SevenNet-0 (machine-learned potential) gives Bi₂RuTiO₆ (space group P4/mmm) (remark: without LO-TO splitting) a highest zone-center phonon frequency of 674 cm⁻¹.
r²SCAN gives Al₂PAs (space group P3m1) (+1.5% biaxial strain in the (0001) plane, other dimensions held) (remark: without LO-TO splitting) a highest zone-center phonon frequency of 459 cm⁻¹.
rigid-ion Morse (force field) gives ScZnAlO4 (space group R3m) (-1% biaxial strain in the (0001) plane) (remark: without LO-TO splitting) a highest zone-center phonon frequency of 806 cm⁻¹.
PET-MAD-S 1.6 (machine-learned potential) predicts that Z phase (NbCrN) (-0.5% biaxial strain in the (001) plane) (remark: without LO-TO splitting) has a highest zone-center phonon frequency of 626 cm⁻¹.
MACE-MPA-0 (machine-learned potential) gives Sr₂ZrNbO₆ (space group I4/m) (remark: without LO-TO splitting) a highest zone-center phonon frequency of 662 cm⁻¹.
LDA predicts that a two-dimensional crystal of GeSb₂Se₄ (remark: without LO-TO splitting) has a highest zone-center phonon frequency of 222 cm⁻¹.
GFN1-xTB (tight binding) gives InGaAlP₃ (space group P3m1) (-2.25% uniaxial strain along [1-100]) (remark: without LO-TO splitting) a highest zone-center phonon frequency of 391 cm⁻¹.
PBEsol+D3(BJ)-ATM gives LiOH (space group P4/nmm) (-0.8% uniaxial strain along [110]) (remark: without LO-TO splitting) a highest zone-center phonon frequency of 3734 cm⁻¹. In the lab, unstrained LiOH (P4/nmm) shows a highest zone-centre phonon of 3678 cm⁻¹ (powder, infrared absorption).
PET-MAD-S 1.6 (machine-learned potential) gives Ti₂SiGe (space group Pmma) (remark: doubtful: it relaxed to a cell whose proportions differ from the given one's by over 8%; without LO-TO splitting) a highest zone-center phonon frequency of 412 cm⁻¹.
PBEsol predicts that cubic perovskite LaAlO₃ (-4.5% uniaxial strain along [111]) (remark: without LO-TO splitting) has a highest zone-center phonon frequency of 729 cm⁻¹.
MACE-MPA-0 (machine-learned potential) gives PbHfO₃ (space group Pm3̄m) (on the lattice of PbRuO3) (remark: without LO-TO splitting) a highest zone-center phonon frequency of 705 cm⁻¹.
PET-OMat-S (machine-learned potential) predicts that MgSnN2 (space group P-4m2) (remark: without LO-TO splitting) has a highest zone-center phonon frequency of 573 cm⁻¹.
PET-OMat-S (machine-learned potential) predicts that TiCo₂PtSi₄ (space group Pm) (remark: without LO-TO splitting) has a highest zone-center phonon frequency of 407 cm⁻¹.
GFN1-xTB (tight binding) gives Si2GeSn (space group P-4m2) (-0.5% biaxial strain in the (110) plane) (remark: without LO-TO splitting) a highest zone-center phonon frequency of 354 cm⁻¹.
PBEsol predicts that Mg2CdZnS4 (space group P4/mmm) (remark: without LO-TO splitting) has a highest zone-center phonon frequency of 296 cm⁻¹.
SevenNet-0 (machine-learned potential) gives KLaHf₂O₆ (space group P4/mmm) (remark: without LO-TO splitting) a highest zone-center phonon frequency of 750 cm⁻¹.
SCAN predicts that SnGe (space group P6₃mc) (+2.4% biaxial strain in the (11-20) plane) (remark: without LO-TO splitting) has a highest zone-center phonon frequency of 230 cm⁻¹.
SevenNet-0 (machine-learned potential) predicts that Ga-I (-1.2% biaxial strain in the (001) plane) (remark: doubtful: it relaxed to a cell whose proportions differ from the given one's by over 8%; without LO-TO splitting) has a highest zone-center phonon frequency of 185 cm⁻¹. In the lab, unstrained Ga (Cmce) shows a highest zone-centre phonon of 246 cm⁻¹ (Raman scattering).
LDA predicts that CdI2-type HfSe₂ (+1.6% uniaxial strain along [11-20]) (remark: without LO-TO splitting) has a highest zone-center phonon frequency of 217 cm⁻¹.
SevenNet-l3i5 (machine-learned potential) predicts that In₂GaAlO₄ (space group P3̄m1) (remark: without LO-TO splitting) has a highest zone-center phonon frequency of 641 cm⁻¹.
PET-OMat-S (machine-learned potential) gives CuCd (space group Pm3̄m) (+1.5% biaxial strain in the (001) plane) (remark: without LO-TO splitting) a highest zone-center phonon frequency of 154 cm⁻¹.
PET-MAD-S 1.6 (machine-learned potential) gives MgHgS₂ (space group R3m) (remark: without LO-TO splitting) a highest zone-center phonon frequency of 332 cm⁻¹.
SevenNet-l3i5+D3(BJ) (machine-learned potential) predicts that Ti₂N₂Se (space group Cmc2₁) (remark: without LO-TO splitting) has a highest zone-center phonon frequency of 791 cm⁻¹.
PET-OMAD-S (machine-learned potential) gives Sr₄Cd₄Pb₃Te₃ (space group Cm) (remark: without LO-TO splitting) a highest zone-center phonon frequency of 138 cm⁻¹.
PBE gives Fe₃Sn (space group Pm3̄m) (remark: without LO-TO splitting) a highest zone-center phonon frequency of 252 cm⁻¹.
PBE predicts that a sheet of LiSbSe2 (remark: without LO-TO splitting) has a highest zone-center phonon frequency of 267 cm⁻¹.
r²SCAN predicts that CdZnTe2 (space group P-4m2) (remark: without LO-TO splitting) has a highest zone-center phonon frequency of 169 cm⁻¹.
MACE-MPA-0 (machine-learned potential) predicts that Li3As2SbO6 (space group C2/m) (remark: without LO-TO splitting) has a highest zone-center phonon frequency of 496 cm⁻¹.
MACE-MPA-0 (machine-learned potential) predicts that Zr₄AlN₃ (space group P6₃/mmc) (remark: without LO-TO splitting) has a highest zone-center phonon frequency of 504 cm⁻¹.
r²SCAN gives ScLuO3 (space group R-3c) (remark: without LO-TO splitting) a highest zone-center phonon frequency of 628 cm⁻¹.
PET-OMat-S (machine-learned potential) predicts that Ag₄PdNiSn₂ (space group P4̄m2) (remark: doubtful: it relaxed to a cell whose proportions differ from the given one's by over 8%; without LO-TO splitting) has a highest zone-center phonon frequency of 173 cm⁻¹.
LDA predicts that PbGe₃ (space group P3m1) (on the lattice of SnGe3) (remark: doubtful: differences from other cells or methods may come from unequal k-meshes, smearings or other settings; without LO-TO splitting) has a highest zone-center phonon frequency of 275 cm⁻¹.